Simulation summary

| formula | symmetry | system | functional | remark | result | measured |
|---|---|---|---|---|---|---|
| Ru2Nb3N5 | R-3m | - | PBE | - | cell volume per atom 10.4 Å^3/atom | - |
| CaSn2ZnSe4 | P4mm | at 1 GPa | rev-vdW-DF2 | - | DOS within ~0.2 eV of E_F 0.212 states/eV per atom | - |
| MnFe2Ni9 | P4/mmm | - | PBEsol | doubtful: it includes the strain energy of another functional's geometry | formation energy -0.11 eV atom⁻¹ | - |
| Sr3ZnHF7 | Amm2 | - | PBE | doubtful: it includes the strain energy of another functional's geometry | formation energy -3.05 eV atom⁻¹ | - |
| tetragonal SrSnO3 | - | - | PBE | - | total-energy difference E − E_Pnma 11.63 meV per atom | - |
| Ni2CuSn | Fm-3m | - | LDA | doubtful: it includes the strain energy of another functional's geometry | formation energy -0.14 eV atom⁻¹ | - |
| Cs2Pt3S2Se2 | Fmm2 | - | PBEsol | - | calculated minimum direct energy gap 1.462 eV | - |
| BiVBr6 | - | sheet, +1% uniaxial strain along a shortest lattice vector | PBE | - | max. atomic spin moment m_s 1.929 μB; total energy per atom referenced to zero strain 0.187 meV per atom; uniaxial stress (tension positive) 0.127 N/m | - |
| WSO6 | P4mm | - | PW91 | doubtful | harmonic average of the effective mass of holes over crystal directions 1.456 m_0 | - |
| Ga3P2As | P3m1 | - | LDA | - | calculated bandgap energy 1.21 eV | - |
| HgZnSe2 | P3m1 | +1.5% shear strain between [11-20] and [1-100] | MACE-MPA-0+D3(BJ) (machine-learned potential) | - | wavenumber of the lowest-lying optical phonon at the Brillouin zone centre (negative if imaginary) 25.79 1/cm | - |
| fcc Ta | - | - | PET-OMat-S (machine-learned potential) | - | structural energy difference ΔE relative to the bcc phase 248.7 meV per atom | - |
| ordered Ga0.75Al0.25P0.5As0.5 | Cm | - | r2SCAN+D4 | - | cell volume per atom 21.3 Å^3/atom | - |
| AgCuAl | P3m1 | +2.4% uniaxial strain along [0001], other dimensions held | PBEsol | doubtful | total energy per atom referenced to zero strain 4.999 meV per atom | - |
| ordered Mg0.6Zn0.4O | R-3m | - | PBEsol | - | cell volume per atom 9.5 Å^3/atom | - |
| Fe4CoPt3 | I4/mmm | - | r2SCAN | - | DOS within ~0.2 eV of E_F 0.840 states/eV per atom; electron spin polarization in an energy window around E_F -64.66 %; max. atomic spin moment m_s 3.168 μB | - |
| SnCd2F6 | I4/mmm | - | PBE | - | cell volume per atom 14.8 Å^3/atom | - |
| HfNbTi2O8 | Pmmm | at 4 GPa | rev-vdW-DF2 | - | DOS within ~0.4 eV of E_F 0.391 states/eV per atom | - |
| Sn4Si4C5Ge3 | P3m1 | -1.2% biaxial strain in the (0001) plane | r2SCAN+rVV10 | - | DOS within ~0.4 eV of E_F 0.135 states/eV per atom | - |
| GeTiO4 | P312 | - | LAK | - | electron band mass 2.11 m_0 | - |
| K4BePAs | R3m | +3.38% shear strain between [1-100] and [0001] | PBE | - | total energy per atom referenced to zero strain 0.521 meV per atom; shear stress 0.150 GPa | - |
| Cu2O | Pn-3m | -1.2% biaxial strain in the (111) plane | PBE | - | a-axis lattice constant 4.305 angstrom; ρ_calc 5.960 g cm⁻³; mean distance to the closest neighbouring atom 1.864 angstrom; shortest Cu–neighbor distance in the first coordination shell 1.863 angstrom; largest Cu–ligand distance in the first coordination shell 1.868 angstrom; relative change in the (111) interplanar spacing 2.121 % | unstrained Cu2O (cubic, Pn-3m): a = 4.27 Å (300 K); unstrained Cu2O (cuprite, Pn-3m): density 6.1 g/cm³ (specific gravity) |
| wurtzite CuI | P6_3mc | +1% uniaxial strain along [0001] | PBE | - | cell volume per atom 28.2 Å^3/atom | unstrained CuI (P63mc): volume 28.51 Å³/atom (diffraction) |
| W3MoSe8 | Imm2 | - | PBE+D3(BJ) | - | largest Mo–ligand distance in the first coordination shell 2.534 angstrom | - |